Simulation summary

formula	symmetry	system	functional	remark	result	measured
Sc2GaAlSe6	No. 8	-	LDA	doubtful: the gap is so narrow that the bands may be crossed or inverted	calculated Eg 0.1 eV	-
Li2HfMoO6	No. 148	-	HSE06@PBE	-	calculated smallest direct gap 4.266 eV	-
Fe6SnGe2Si3	No. 156	-	PBEsol	-	volume per atom 14 Å³/atom	-
AlPO4	P21	-	PBE	-	volume per atom 16 Å³/atom	AlPO4 (P3221): volume 12.88 Å³/atom (298 K, diffraction)
MnH2O2	No. 164	in the MgH2O2 lattice	HSE06	-	calculated Eg 3.1 eV	-
W2Mo2S7Se	P3m1	-	PBE+D3(BJ)	-	volume per atom 18 Å³/atom	-
SrPbTi2O6	No. 225	-	MACE-MPA-0 (machine-learned potential)	-	isotropic shear modulus μ (Hill approximation) 96.79 GPa; isotropic Young's modulus in the Voigt–Reuss–Hill (VRH) scheme 245.0 GPa; single-crystal elastic constant C11 293.5 GPa; single-crystal elastic constant C12 114.5 GPa; single-crystal elastic constant C44 102.0 GPa; VRH Poisson's ratio 0.266	-
Ta3Mo2CrN6	No. 12	(001) biaxial strain, ε = -1.5%	PBE	-	largest N–ligand distance in the first coordination shell 2.260 angstrom; strain perpendicular to the (001) plane 0.752 %	-
HfZrTi2Si4	No. 47	under 20 GPa pressure	PET-OMat-S (machine-learned potential)	-	volume per atom 14 Å³/atom	-
Cs3LuCl3Br3	No. 160	under 1.5 GPa pressure	PBEsol	-	a 8.327 angstrom; unit cell dimension c 18.75 angstrom; density ρ 4.070 g/cm3; mean nearest-neighbour (NN) spacing 2.853 angstrom; shortest Br–neighbor distance in the first coordination shell 2.686 angstrom; largest Br–ligand distance in the first coordination shell 2.686 angstrom	-
BaAlGe	No. 187	(0001) biaxial strain, ε = +0.75%	PET-OMAD-S (machine-learned potential)	-	frequency of the lowest Γ-point optical mode (negative values denote imaginary frequencies) 42.32 cm^-1	-
Ca2TeO5	No. 15	-	SevenNet-0 (machine-learned potential)	-	isotropic shear modulus μ (Hill approximation) 48.97 GPa; isotropic Young's modulus in the Voigt–Reuss–Hill (VRH) scheme 124.2 GPa; VRH Poisson's ratio 0.268; polycrystalline longitudinal elastic wave velocity vl 5.856 km/s; transverse acoustic velocity vT in polycrystalline form 3.298 km/s; Debye temperature (elastic) 461.4 K	-
BiScSe2Te	No. 160	-	PBE+D3(BJ)	doubtful	me* 0.63 m_e	-
ordered Mg0.5Cd0.5Se	No. 160	(10-10) biaxial strain, ε = +0.5%	PBE	-	frequency of the lowest Γ-point optical mode (negative values denote imaginary frequencies) 44.80 cm^-1	-
ScSbSe2Te	-	2D sheet	HSEsol	doubtful	E_vac − E_VBM 6.4 eV	-
Ge2BiSbS5	No. 160	ε_[1-100] = +4.5%, uniaxial	rev-vdW-DF2	-	volume per atom 24 Å³/atom	-
B6N5P	No. 8	(010) biaxial strain, ε = +2%	GFN1-xTB (tight binding)	doubtful	me* 3.50 m_e	-
Ga2CuIn	No. 123	-	PBEsol	without LO-TO splitting	maximum zone-center phonon frequency (no LO-TO splitting) 165 cm^-1	-
Ga2AlP2Sb	P3m1	-	r2SCAN	without LO-TO splitting	maximum zone-center phonon frequency (no LO-TO splitting) 397 cm^-1	-
Ba2ZrHfO6	No. 225	-	PBE	-	structural energy difference relative to the P4/mmm form -0.71 meV/atom	-
ordered Hg0.5Zn0.5S	No. 8	-	PET-MAD-S 1.6+D3(BJ) (machine-learned potential)	-	volume per atom 22 Å³/atom	-
cubic perovskite BaTiO3	-	ε_[111] = +1%, uniaxial	GW (G₀W₀@PBE)	-	calculated Eg 2.9 eV	unstrained BaTiO3 (Pm-3m): band gap 3.41 eV (thermal gap from high-temperature equilibrium conductivity (above 600 C), conductivity minimum vs PO2)
CdSnSTe	No. 160	-	PET-OMat-S (machine-learned potential)	-	E_form -0.3 eV/atom	-
InGaAlAs3	P3m1	-	SevenNet-0 (machine-learned potential)	-	volume per atom 26 Å³/atom	-